Computed values

When CaRb2Si4 (space group P21/m) is calculated with r2SCAN meta-GGA, the theoretical density is 2.56 g/cm^3, the E_compound − E_competing phases is 29 meV per atom and the E_coh is 3.41 eV per atom.

When CoGd2Ge2 (space group C2/m) is calculated with r2SCAN meta-GGA, the calculated energy gap is 0.00 eV.

When AgAuCl4 (space group P21/c) is calculated with r2SCAN meta-GGA, the theoretical density is 5.03 g/cm^3, the E_compound − E_competing phases is 32 meV per atom and the E_coh is 2.39 eV per atom.

We ran r2SCAN meta-GGA on CrCsO4Rb (space group P3m1) and found that its calculated Eg^dir is 3.45 eV.

We ran HSE06 hybrid DFT on TmOF (space group R-3m) (remark: 4f levels left out) and found that its calculated Eg^dir is 7.03 eV.

We ran GGA-PBE on BaCsLuTe3 (space group Cmcm) and found that its volume per atom is 50.8 Å^3/atom.

When Al5SiTi2 (space group P4/mmm) is calculated with r2SCAN meta-GGA, the theoretical density is 3.53 g/cm^3, the E_compound − E_competing phases is 17 meV per atom, the E_coh is 4.42 eV per atom and the total DOS at the Fermi energy is 0.28 per eV per atom.

When As2Ni2Sr (space group P4/nmm) is calculated with r2SCAN meta-GGA, the compression modulus is 99 GPa.

We ran r2SCAN meta-GGA on orthorhombic lutetium nickelate and found that its theoretical density is 9.17 g/cm^3, its E_compound − E_competing phases is -26 meV per atom and its E_coh is 6.00 eV per atom.

We ran r²SCAN+rVV10 on Lu3BiO4Cl4 (space group P4mm) and found that its rigidity modulus is 32.3 GPa and its tensile modulus is 84.6 GPa.

We ran HSE06 with spin-orbit coupling on AgPbSeF (space group P4/nmm) and found that its calculated energy gap is 1.82 eV.

When KSbTe2 (space group I4/mcm) is calculated with r²SCAN+rVV10, the net spin moment is 0.00 μ_B/atom.

When CrS2Tl (space group R-3m) is calculated with r²SCAN+rVV10, the theoretical density is 6.53 g/cm^3, the E_compound − E_competing phases is 9 meV per atom, the E_coh is 3.91 eV per atom and the total DOS at the Fermi energy is 0.03 per eV per atom.

We ran HSE06 hybrid DFT on RbBr3 (rubidium tribromide) (space group P4/mmm) and found that its calculated Eg^dir is 2.37 eV.

We ran r2SCAN meta-GGA on TiMn6Ge6 (space group P-62m) and found that its volume per atom is 17.1 Å^3/atom.

When CrMnRbS2 (space group I-4m2) is calculated with r2SCAN meta-GGA, the ΔEf is -1.10 eV per atom.

When HgSe (space group P4) is calculated with r2SCAN meta-GGA, the ΔEf is -0.17 eV per atom. Measurements on HgSe (sphalerite, F-43m) find a formation enthalpy of -58.6 kJ/mol.

We ran HSE06 hybrid DFT on Sr2AlNbO6 (strontium aluminum niobate) (space group Fm-3m) and found that its calculated energy gap is 4.61 eV.

We ran r2SCAN meta-GGA on B4LuW2 (space group Immm) and found that its volume per atom is 10.4 Å^3/atom.

We ran r2SCAN meta-GGA on MgPt2Ga (space group I4/mmm) and found that its compression modulus is 171 GPa.

When Ba2Cr2O8Sr (space group P1) is calculated with r²SCAN+U, the ΔEf is -2.67 eV per atom.

When Ca2SiB2O7 (space group P-421m) is calculated with r2SCAN meta-GGA, the volume per atom is 10.1 Å^3/atom. As measured, it has a volume of 10.19 Å³/atom (diffraction).

We ran GGA-PBE on Fe2Mg (space group Fd-3m) and found that its maximum local magnetic moment is 1.92 μB, its saturation magnetization is 1.04 T, its magnitude of the spin polarization at the Fermi level is 21 % and its min(E_non-FM) − EFM is 10 meV per magnetic atom.

We ran HSE06 hybrid DFT on CuF3Fr (space group C2/c) and found that its volume per atom is 20.2 Å^3/atom.

When NaRbS (space group P4/nmm) is calculated with GGA-PBE, the rigidity modulus is 12 GPa and the tensile modulus is 30 GPa.

When BrO2V (space group Cm) is calculated with r²SCAN+rVV10, the volume per atom is 17.9 Å^3/atom.

We ran r2SCAN meta-GGA on zincblende cobalt(II) selenide and found that its maximum local magnetic moment is 2.24 μB, its saturation magnetization is 0.00 T and its min(E_non-FM) − EFM is -198.4 meV per magnetic atom.

We ran r²SCAN+rVV10 on CaLaAs (space group I4/mmm) and found that its volume per atom is 27.7 Å^3/atom.

We ran r²SCAN+rVV10 on FeOCl·H2O (space group P-1) and found that its ΔEf is -1.25 eV per atom.

When Tl2AgGaF6 (space group Fm-3m) is calculated with r²SCAN+rVV10, the rigidity modulus is 9.4 GPa and the tensile modulus is 26.8 GPa.

We ran r2SCAN meta-GGA on BiK2O6Ru (space group R-3) and found that its theoretical density is 5.11 g/cm^3 and its E_coh is 4.04 eV per atom.

When Ni3P4Th3 (space group I-43d) is calculated with HSE06 hybrid DFT, the calculated Eg^dir is 1.65 eV.